With MACE-MPA-0 (machine-learned potential), we obtain for monoclinic Ge2COS (Cc) a formation energy of -0.21 eV per atom.
With r2SCAN, we obtain for C replacing N (next to 2 In and 4 Sc) in orthorhombic ordered Sc0.75In0.25N (Cmmm) (1-in-16 replacement) (remark: doubtful: it includes the strain energy of another functional's geometry) a substitutional energy of 3.87 eV.
Calculations on beta-tin Si (I4_1/amd) with LDA yield an electronic density of states near the Fermi level (within about 0.2 eV) of 0.358 states/eV per atom and a Fermi velocity averaged over the Fermi surface of 12.48 10⁵ m/s.
With PBE0@PBE, we obtain for orthorhombic BaSnZr2O6 (Pmm2) a calculated electronic band gap of 4.92 eV.
With PBEsol, we obtain for orthorhombic HfNbZr2Ti2N6 (Amm2) a formation energy of -1.81 eV per atom.
Calculations on the tetragonal GeSi2C2Sn (100) surface (I-4m2) (t_film = 6.9 Å) with r2SCAN yield a vacuum work function of 4.58 eV.
Experiment gives YTaO4 (P2/c) a volume of 12.25 Å³/atom (diffraction). Calculations on YTaO4 (P21) with MACE-MPA-0 (machine-learned potential) yield an atomic volume of 12.3 Å^3/atom.
Calculations on Ga replacing Mg in rhombohedral Mg2Mn3AlSe8 (R-3m) (1-in-4 replacement) with vdW-DF-cx yield an electronic density of states near the Fermi level (within about 0.4 eV) of 0.392 states/eV per atom, a spin polarisation in the vicinity of the Fermi level of 50.87 %, a total spin moment per cell of 24.55 μB and a maximum local spin moment of 3.993 μB.
Calculations on In4AsPO10 (P1) with PBE yield a density ρ of 5.562 g/cm³, an average nearest-neighbor distance ⟨dNN⟩ of 1.836 Å, an a of 5.365 Å, a lattice parameter b of 6.523 Å, a unit cell dimension c of 7.037 Å and an average distance from P to its 4 nearest neighbors of 1.561 Å.
Calculations on the cubic Rb2SiF6 (110) surface (Fm-3m) (t_film = 6.1 Å) with r2SCAN yield an electron affinity χ of 0.79 eV.
With PBEsol, we obtain for neutral antisite W on the Mo sublattice (site 2 of 3) in trigonal WMo3S4Te4 (P3m1) (36-atom supercell) a calculated HOMO-LUMO gap of 0.000 eV.
With r²SCAN+rVV10, we obtain for the orthorhombic TiTaNbMo3 (010) surface (Cmm2) (t_film = 9.1 Å) a calculated electronic band gap of 0.00 eV.
Calculations on a sheet of monoclinic In3Ga3Se2Te4 (Cm) (1-layer slab) with PBE+D3(BJ) (remark: doubtful) yield an IP of 5.22 eV.
Calculations on a sheet of monoclinic WMoS2Se2 (Pm) (1-layer slab) with LDA yield an electron affinity χ of 4.15 eV.
Calculations on a sheet of AlCl3 (C2/m) (4 layers) with PBE+D3(BJ) yield an orientationally averaged effective hole mass (harmonic average) of 1.861 m0.
In experiments on NiTi (P21/m), the band gap is 0 eV (martensite, metallic, no gap). Calculations on monoclinic NiTi (P2_1/m) with r²SCAN+rVV10 yield a calculated electronic band gap of 0.00 eV.